Simulation summary

monoclinic Ga3AlO6 (Cm, No. 8) ((010) biaxial strain, ε_∥ = -1.5%, ε_⊥ = 0) was studied in HSE06@PBE, where its calculated band gap E_g equals 4.7 eV. Experimentally, Al0.5Ga1.5O3 (alloy, monoclinic beta, C2/m) has a band gap of 5.15 eV (film, XPS energy loss onset).